CuMo3Te4 [P-1, triclinic] / r2SCAN / average volume per atom: 23.6 Å³ per atom
Mg3BiSb [P3m1, trigonal] / r2SCAN / average volume per atom: 27.0 Å³ per atom
NaAsH2 [C2, monoclinic] / r²SCAN+rVV10 / average volume per atom: 15.9 Å³ per atom
Pt3TlInSe2 [R-3m, rhombohedral] / PBE / average volume per atom: 24.0 Å³ per atom
TaBeAl3C4 [P-3m1, trigonal] / r2SCAN / average volume per atom: 10.8 Å³ per atom
Hf7O10F8 [P2/m, monoclinic] / HSE06 / average volume per atom: 13.7 Å³ per atom
Li2ZnGeTe4 [I-4, tetragonal] / r²SCAN+rVV10 / average volume per atom: 29.4 Å³ per atom
KBeF3 [Pnma, orthorhombic] / r²SCAN+rVV10 / average volume per atom: 13.9 Å³ per atom
Pt2BiTe [R-3m, rhombohedral] / r²SCAN+rVV10 / average volume per atom: 23.9 Å³ per atom
LaNi2P2 [I4/mmm] / r²SCAN+rVV10 / average volume per atom: 15.3 Å³ per atom [expt.: volume 15.47 Å³/atom (diffraction)]
KPbCoO4 [P2/c] / r²SCAN+rVV10 / average volume per atom: 14.7 Å³ per atom
Zr2Hg [I4/mmm, tetragonal] / r2SCAN / average volume per atom: 22.4 Å³ per atom
CaMoO3 [Imma, orthorhombic] / r2SCAN / average volume per atom: 11.9 Å³ per atom [expt.: CaMoO3 (Pnma): volume 11.84 Å³/atom (diffraction)]
CdSb2S3Br2 [P-3m1, trigonal] / r²SCAN+rVV10 / average volume per atom: 26.1 Å³ per atom
Li2Sn2Te3 [R-3m, rhombohedral] / r²SCAN+rVV10 / average volume per atom: 28.2 Å³ per atom
NaGaTe2 [I-42d, tetragonal] / r²SCAN+rVV10 / average volume per atom: 32.9 Å³ per atom